First-principles data

At the an optimally tuned hybrid (PBE-based, with a spin-orbit correction) level, LiLuSiO4 (space group Pbcn, #60) shows a calculated lowest direct band gap minus fundamental band gap from the optimally tuned hybrid of 0.00 eV.
At the PBE level, Ga2Se5 (space group I4/m) shows a mass density of 4.78 g/cm³, a decomposition energy (negative if stable) of 32 meV atom⁻¹ and an E_coh per atom of 3.01 eV per atom.
At the r²SCAN level, NaNi4Sb2 (space group R-3m, #166) shows an average volume per atom of 17.5 Å^3/atom.
At the r²SCAN level, YbB2C2 (space group P4/mbm) shows a G of 116 GPa and a tensile modulus of 282 GPa.
At the a learned potential level, ScNiAs (space group P-62m, #189) (pair: As Ni) shows a minimum ΔE_swap for one atom pair (MLIP energies and geometries, no DFT relaxation) of 2.74 eV and a machine-learned potential energy difference, lowest competing ordering minus the given structure, in cells relaxed by that potential and not by DFT (smallest cells, or any size if clearly below that structure) of 168 meV atom⁻¹.
At the HSE06 level, elpasolite Cs2NaLuBr6 shows a calculated minimum direct band gap of 5.54 eV, a mass density of 4.26 g/cm³ and a decomposition energy (negative if stable) of -17 meV atom⁻¹. In experiments on Cs2NaLuBr6 (Fm-3m), the density is 4.3 g/cm³ (Ce-doped).
According to RPBE, YIr2Si2 (space group P4/nmm) (compare: structure) has a volume V from the Hammer–Hansen–Nørskov functional (RPBE) of 17.08 Å^3/atom and a RPBE formation energy of -1.041 eV per atom. When it is measured, the volume is 16.12 Å³/atom (293 K, diffraction).
According to r2SCAN+U, BaBi2NiO6 (space group P21, #4) has a heat of formation of -1.60 eV per atom.